Calculated properties

τ-MnAl (-0.5% [100] uniaxial strain) was studied in BEEF-vdW, where its atomic volume equals 13.2 Å3/atom.
Ca<sub>4</sub>N<sub>2</sub>ClI (P-6m2, No. 187) (-3% [11-20] uniaxial strain) was studied in GGA-PBEsol, where its theoretical min. direct gap equals 2.308 eV.
TlMgCuS2 (P2/c) (at 1.5 GPa) was studied in HSE, where its theoretical electronic band gap equals 2.53 eV.
Within HSE, Nb2Mo4IrGa (Pm) (remark: doubtful: it includes the strain energy of another functional's geometry) is found to have a ΔE<sub>f</sub> of -0.21 eV/atom.
Within GLLB-SC, Pb3HgSTe3 (Amm2) is found to have a theoretical min. direct gap of 1.119 eV.
Within r²SCAN, TiNiGa intermetallic (P-62m, No. 189) (-1% equibiaxial strain in (10-10)) is found to have a cell parameter along the c axis of 3.087 angstrom, a crystal density of 7.249 g/cm3, an average nearest-neighbor distance ⟨d<sub>NN</sub>⟩ of 2.470 angstrom, a minimum first-shell distance around Ga of 2.392 angstrom, a longest Ga bond length in the first coordination shell of 2.481 angstrom and an out-of-plane strain normal to (10-10) of 0.827 %. Measurements on unstrained TiNiGa (P-62m) find a = 6.798, c = 3.167 Å (diffraction).
Within DFT-LDA, Si2STeSe2 (Cm) (remark: doubtful: it relaxed to a cell whose proportions differ from the given one's by over 8%) is found to have an atomic volume of 27.2 Å3/atom.
the lanthanum rhodium platinum boride LaRh<sub>2</sub>PtB (P4/mmm, No. 123) (in the unit cell of YRh<sub>2</sub>PtB) was studied in HSE, where its theoretical electronic band gap equals 0.00 eV.
Ca<sub>6</sub>Se<sub>3</sub>O<sub>2</sub> (C2/m, No. 12) was studied in r²SCANh, where its theoretical electronic band gap equals 0.72 eV.
Within PET-OMAD-S (machine-learned potential), the strontium platinum gallium silicide SrPtGa<sub>2</sub>Si (I4mm, No. 107) is found to have a frequency of the lowest Γ-point optical mode (negative values denote imaginary frequencies) of 95.21 cm-1.
the barium gold phosphide BaAu<sub>2</sub>P<sub>4</sub> (Fddd, No. 70) was studied in N12, where its atomic volume equals 22.4 Å3/atom. Experiment gives it a volume of 22.54 Å³/atom (293 K, diffraction).
Within SevenNet-l3i5 (machine-learned potential), ScRhSi (P-62m) is found to have a frequency of the lowest Γ-point optical mode (negative values denote imaginary frequencies) of 77.05 cm-1.